Simulation summary

Within DFT-r2SCAN, substitutional Hf on the Ti site (site 2 of 2) in γ-O5Ti3 (1 in 12) is found to have a unit-cell parameter a of 10.20 Å, a b-axis lattice constant of 5.044 Å, a length of lattice vector c of 7.239 Å, a ⟨d_NN⟩ (dopant site, 6-fold coordination) of 2.086 Å and a relative change in volume per atom of 1.802 %.

Substitutional Ni on the Pt site (site 2 of 2) in AuPt3Zn4 (P4/mmm, no. 123) (1 in 12) was studied in DFT-r2SCAN, where its unit-cell parameter a equals 2.851 Å, its length of lattice vector c equals 14.18 Å, its ⟨d_NN⟩ (dopant site, 12-fold coordination) equals 2.675 Å and its relative change in volume per atom equals -0.929 %.

SrNi2Al9 (P6/mmm) was studied in DFT-r2SCAN, where its unit-cell parameter a equals 7.867 Å and its length of lattice vector c equals 3.918 Å.

Within r2SCAN+rVV10, substitutional Te on the Hf site in CdI2-type HfSe2 (25% Te) is found to have a unit-cell parameter a of 3.820 Å, a length of lattice vector c of 6.186 Å, a ⟨d_NN⟩ (dopant site, 6-fold coordination) of 2.758 Å and a relative change in volume per atom of 3.304 %.

C2NTe3Y6 (C2/m, no. 12) was studied in DFT-r2SCAN, where its unit-cell parameter a equals 6.621 Å, its b-axis lattice constant equals 11.46 Å, its length of lattice vector c equals 7.271 Å, its D_calc equals 6.026 g cm⁻³, its avg. NN distance r_NN equals 2.693 Å and its angle between the a and c axes of the conventional cell equals 107.7 °.

BaCsH6Ir (F-43m, no. 216) was studied in DFT-r2SCAN, where its unit-cell parameter a equals 8.378 Å.

Within DFT-r2SCAN, substitutional Ag on the Pd site in PdRh2 (P-3m1, no. 164) (1 in 9) is found to have a unit-cell parameter a of 2.714 Å, a length of lattice vector c of 6.671 Å, a ⟨d_NN⟩ (dopant site, 12-fold coordination) of 2.745 Å and a relative change in volume per atom of 0.527 %.

IrCuO3 (C2/m) was studied in DFT-r2SCAN, where its unit-cell parameter a equals 5.341 Å, its b-axis lattice constant equals 8.348 Å, its length of lattice vector c equals 5.674 Å, its D_calc equals 8.901 g cm⁻³, its avg. NN distance r_NN equals 1.935 Å and its angle between the a and c axes of the conventional cell equals 116.4 °.

Substitutional Si on the Te site (next to 2 Cu and 2 Ge) in Cu2GeTe3 (Cm, no. 8) (1 in 15) was studied in DFT-PBEsol, where its unit-cell parameter a equals 7.242 Å, its b-axis lattice constant equals 12.45 Å, its length of lattice vector c equals 4.192 Å, its ⟨d_NN⟩ (dopant site, 4-fold coordination) equals 2.368 Å and its relative change in volume per atom equals -2.272 %.

Measurements on W (Im-3m) find a = 3.165 Å (bcc, 298 K). Within DFT-r2SCAN, W (Im-3m) is found to have a unit-cell parameter a of 3.168 Å.

Within DFT-r2SCAN, substitutional Pt on the Ni site in Al5IrNiRu3 (P4mm, no. 99) (1 in 4) is found to have a unit-cell parameter a of 2.985 Å, a length of lattice vector c of 14.73 Å, a ⟨d_NN⟩ (dopant site, 14-fold coordination) of 2.750 Å and a relative change in volume per atom of 0.917 %.

Substitutional As on the P site in MgP4Si2Zn (I-4, no. 82) (1 in 16) was studied in DFT-r2SCAN, where its unit-cell parameter a equals 5.542 Å, its length of lattice vector c equals 10.45 Å, its ⟨d_NN⟩ (dopant site, 4-fold coordination) equals 2.423 Å and its relative change in volume per atom equals 0.739 %.

α-N5P3 (C2/c, no. 15) was studied in DFT-HSE06, where its unit-cell parameter a equals 8.123 Å, its b-axis lattice constant equals 5.864 Å and its length of lattice vector c equals 9.171 Å.

Substitutional Zn on the Pd site (next to 4 Hf and 8 Pd) in AlHfPd6 (P4/mmm, no. 123) (1 in 24) was studied in DFT-r2SCAN, where its unit-cell parameter a equals 3.971 Å, its length of lattice vector c equals 7.676 Å, its ⟨d_NN⟩ (dopant site, 12-fold coordination) equals 2.786 Å and its relative change in volume per atom equals -0.182 %.

IrCu2Al3 (P4/mmm) was studied in DFT-r2SCAN, where its unit-cell parameter a equals 3.000 Å and its length of lattice vector c equals 8.727 Å.

Au4In3Sb4Sn (Cm, no. 8) was studied in DFT-r2SCAN, where its unit-cell parameter a equals 8.087 Å, its b-axis lattice constant equals 4.660 Å and its length of lattice vector c equals 16.35 Å.

Within DFT-r2SCAN, K2Sc2Bi2Se (I4/mmm) is found to have a unit-cell parameter a of 5.093 Å and a length of lattice vector c of 17.96 Å.

Substitutional Ba on the La site (next to 2 Ge and 1 In) in GeInLa4 (P2_1/m, no. 11) (1 in 16) was studied in DFT-r2SCAN, where its unit-cell parameter a equals 6.084 Å, its b-axis lattice constant equals 7.171 Å, its length of lattice vector c equals 9.052 Å, its ⟨d_NN⟩ (dopant site, 3-fold coordination) equals 3.300 Å and its relative change in volume per atom equals 1.842 %.

Measurements on YGa (Cmcm) find a = 4.302, b = 10.86, c = 4.073 Å (on the paper's own axes). YGa (Cmcm) was studied in DFT-PBEsol, where its unit-cell parameter a equals 4.278 Å, its b-axis lattice constant equals 10.78 Å, its length of lattice vector c equals 4.015 Å, its D_calc equals 5.687 g cm⁻³ and its avg. NN distance r_NN equals 2.800 Å.

Within DFT-r2SCAN, Ag2Cl4Zn (I-4, no. 82) is found to have a unit-cell parameter a of 5.713 Å and a length of lattice vector c of 10.96 Å.

Within DFT-r2SCAN, Ga substituting for Si in YCuSi (Pmmm) (1 in 8) is found to have a unit-cell parameter a of 3.871 Å, a b-axis lattice constant of 4.084 Å, a length of lattice vector c of 7.103 Å, a ⟨d_NN⟩ (dopant site, 3-fold coordination) of 2.397 Å and a relative change in volume per atom of 0.452 %.

Within DFT-r2SCAN, substitutional I on the Te site (site 2 of 4) in AuGa5Te8 (C2, no. 5) (1 in 16) is found to have a unit-cell parameter a of 8.765 Å, a b-axis lattice constant of 11.82 Å, a length of lattice vector c of 8.630 Å, a ⟨d_NN⟩ (dopant site, 3-fold coordination) of 2.944 Å and a relative change in volume per atom of 2.205 %.

Within DFT-r2SCAN, HfP2Sr (R3m, no. 160) is found to have a unit-cell parameter a of 3.879 Å and a length of lattice vector c of 21.16 Å.

Within DFT-PBEsol, substitutional Ta on the Gd site in anti-ThCr2Si2-type BiGd2O2 (25% Ta) is found to have a unit-cell parameter a of 3.838 Å, a length of lattice vector c of 12.37 Å, a ⟨d_NN⟩ (dopant site, 4-fold coordination) of 2.015 Å and a relative change in volume per atom of -9.889 %.